Simulation summary

At the PBE level, Ni4Pt4CoFe3 (space group Pmm2) shows an a-axis length of 3.725 Å, a unit-cell edge length b of 3.761 Å, a lattice parameter c of 11.07 Å, a volumetric mass density of 13.29 g/cc, an average nearest-neighbor distance ⟨dNN⟩ of 2.572 Å and a d_min(Fe–first shell) of 2.497 Å.
At the PBEsol level, CdLi2SiO4 (space group C2/m) shows an a-axis length of 9.673 Å, a unit-cell edge length b of 2.827 Å, a lattice parameter c of 5.681 Å, a volumetric mass density of 4.692 g/cc, an average nearest-neighbor distance ⟨dNN⟩ of 1.902 Å and an angle β between the conventional lattice vectors a and c of 95.72 °.
According to PBEsol, Cs2SiSe4 (space group C2/m) has an a-axis length of 15.13 Å, a unit-cell edge length b of 7.546 Å, a lattice parameter c of 10.01 Å, a volumetric mass density of 4.170 g/cc, an average nearest-neighbor distance ⟨dNN⟩ of 2.656 Å and an angle β between the conventional lattice vectors a and c of 121.8 °. In experiments on it, a = 15.148, b = 7.599, c = 10.057 Å (298 K, X-ray diffraction, on the paper's own axes).
According to PBEsol, GeSi5 (space group C2/m) has an a-axis length of 14.37 Å, a unit-cell edge length b of 3.855 Å, a lattice parameter c of 9.216 Å, a volumetric mass density of 2.885 g/cc, an average nearest-neighbor distance ⟨dNN⟩ of 2.356 Å and an angle β between the conventional lattice vectors a and c of 106.0 °.
At the PBEsol level, Cd2SSe (space group P3m1) (-1.5% biaxial strain in the (11-20) plane) shows an a-axis length of 4.187 Å, a lattice parameter c of 6.780 Å, a volumetric mass density of 5.332 g/cc, an average nearest-neighbor distance ⟨dNN⟩ of 2.542 Å, a d_min(S–first shell) of 2.515 Å and a distance from sulfur to the furthest atom in its first coordination sphere of 2.546 Å.
According to PBE, Rb4Ni7In2 (space group R-3m) has an a-axis length of 6.259 Å and a lattice parameter c of 28.36 Å.
At the PBEsol level, ZrHfC2O8 (space group I-4m2) (at 1.5 GPa) shows an a-axis length of 6.367 Å, a lattice parameter c of 5.433 Å, a volumetric mass density of 6.359 g/cc and an average nearest-neighbor distance ⟨dNN⟩ of 1.520 Å.
According to r²SCAN, zeta′-GaAg2 has an a-axis length of 7.771 Å, a lattice parameter c of 2.878 Å, a volumetric mass density of 9.448 g/cc and an average nearest-neighbor distance ⟨dNN⟩ of 2.750 Å.